DFT results

PET-OMAD-S (machine-learned potential) run on Cd4Zn2S5Te (P3m1), at 2 GPa finished: mean atomic volume = 23.5 A^3/atom
MACE-MPA-0 (machine-learned potential) run on L10 NiPt finished: mean atomic volume = 13.4 A^3/atom
SevenNet-0 (machine-learned potential) run on ordered InP0.8As0.2 (I-4m2) finished: mean atomic volume = 27.0 A^3/atom
r2SCAN meta-GGA run on trigonal Cs3Bi2Br9, +4.5% uniaxial strain along [1-100] finished: mean atomic volume = 40.6 A^3/atom [experiment: unstrained Cs3Bi2Br9 (P-3m1): volume = 38.79 Å³/atom (diffraction)]
GGA-PBE run on GaPSe4 (I-4), -3.6% biaxial strain in the (001) plane finished: mean atomic volume = 26.9 A^3/atom
rev-vdW-DF2 run on Ca2 Ga1 Si1 (Amm2) finished: mean atomic volume = 25.0 A^3/atom
PET-MAD-S 1.6 (machine-learned potential) run on Si4Ge2CSn (P3m1), P3m1 order with 31% unlike pairs finished: mean atomic volume = 19.7 A^3/atom
PET-MAD-S 1.6 (machine-learned potential) run on ordered Ge0.75Si0.25O2 (C2), -1% biaxial strain in the (001) plane finished: mean atomic volume = 14.3 A^3/atom